Calculated properties

## GaCuCl3Br (P1)
hybrid DFT (HSE06) results
calculated energy gap: 3.8 eV

## α-quartz silica, +3.6% shear strain between [11-20] and [0001]
DFT (r2SCAN) results
calculated energy gap: 6.5 eV
experimental value: unstrained SiO2 (quartz, P3121): band gap 9.0 eV (approximate)

## beta-iron monoboride (Pnma)
rev-vdW-DF2 results
calculated energy gap: 0.0 eV
experimental value: band gap 0 eV (a metal, no gap)

## Pt6ZnMg (Fm-3m), -1.6% biaxial strain in the (111) plane
rVV10 results
calculated energy gap: 0.0 eV

## 2H-tantalum disulfide
HSEsol results
calculated energy gap: 0.0 eV

## Y3NbO7 (Cmcm), +2.4% biaxial strain in the (001) plane, other dimensions held
GW (G0W0@r²SCAN) results
calculated energy gap: 4.7 eV

## Al3WTi2Sc2 (I-4m2)
hybrid DFT (HSE06) results
calculated energy gap: 0.0 eV

## VWSSe2Te (P3m1)
rev-vdW-DF2 results
calculated energy gap: 0.0 eV

## ZrS2 (P63mc), on the lattice of ZrSe2
HSE06+D3(BJ) results
calculated energy gap: 2.0 eV
experimental value: ZrS2 (P-3m1): band gap 1.68 eV (n-type)

## SnGd3C (Pm-3m), on the lattice of Gd3SnO
hybrid DFT (HSE06) results
calculated energy gap: 0.0 eV

## Nb8Mo (I4/mmm)
DFT (LDA) results
calculated energy gap: 0.0 eV

## CrCs4Te4 (I-42m)
HSE03 results
calculated energy gap: 1.1 eV

## TaRu2Al2Ge (I4/mmm)
hybrid DFT (HSE06) results
calculated energy gap: 0.0 eV

## TaTi2SiC4 (P3m1), -3% biaxial strain in the (10-10) plane
DFT (PBEsol) results
calculated energy gap: 0.0 eV

## Mg4SeSTe2 (Ama2)
DD-RSH-CAM results
calculated energy gap: 3.1 eV

## wurtzite indium arsenide (P6_3mc), +3% uniaxial strain along [0001]
hybrid DFT (HSE06) results
calculated energy gap: 0.3 eV
experimental value: InAs (wurtzite, P63mc): band gap 0.48 eV (nanostructure, 10 K, polarized photocurrent spectroscopy)